Calculated properties

formula  space group  case  method  remark  result  measured
Zr4N3  C2/m  (100) facet, slab: large  RPBE  -  adsorption energy of H by RPBE -1.288 eV  -
HfNbC2  R3m  (01-18) surface  r2SCAN meta-GGA  -  surface energy 2.55 J/m2  -
Ta16W11Os5  Im-3m  -  r2SCAN meta-GGA  -  energy of formation -0.28 eV/atom  -
Cu2GaAlO4  P-3m1  -  the study of doping limits (r²SCAN, against HSE06's band edges)  -  n-type doping limit below the conduction-band bottom 1.093 eV; p-type doping limit above the valence-band top -0.75 eV  -
YMoN2  P2/c  -  r2SCAN meta-GGA  -  shear modulus 127 GPa; Young's modulus 316 GPa  -
Ti6VGa5  P2/m  -  r2SCAN meta-GGA  -  density 6.08 g/cm³; energy above competing phases 48 meV/atom; cohesive energy 4.37 eV/atom; states at Fermi level 0.52 per eV per atom  -
SrBiO3  P21/c  -  r²SCAN+rVV10  -  density 7.45 g/cm³; energy above competing phases -12 meV/atom; cohesive energy 4.64 eV/atom  -
Fe7Al  P4/mmm  -  r2SCAN meta-GGA  -  energy of formation -0.04 eV/atom  -
Na3InF6  P21/c  -  HSE06 hybrid DFT  -  calculated least direct gap 7.63 eV  -
AgAuO2  P21/c  -  r2SCAN meta-GGA  -  net moment 0.00 μB/atom  -
Sc2Hf3N4  C2/m  -  r2SCAN meta-GGA  -  density 9.82 g/cm³; energy above competing phases 79 meV/atom; cohesive energy 6.96 eV/atom; states at Fermi level 0.34 per eV per atom  -
GdFeNi4  P-6m2  (10-10) facet  r2SCAN meta-GGA  on the GdNi side of (10−10), with the saddle 0.17 eV below the gas  barrier to splitting gaseous NH3 in r2SCAN 0.00 eV  -
InHf3N2  P63/mmc  -  r2SCAN meta-GGA  -  shear modulus 117 GPa; Young's modulus 290 GPa  -
Y2SiTe  I41/amd  (101) facet  r2SCAN meta-GGA  -  surface energy 0.73 J/m2  -
Co8Pt  Cmcm  (110) facet  r²SCAN+rVV10  -  surface energy 2.45 J/m2  -
LaMgGa  P-62m  -  HSEsol  -  volume 25.0 Å³/atom  volume = 25.56 Å³/atom (diffraction)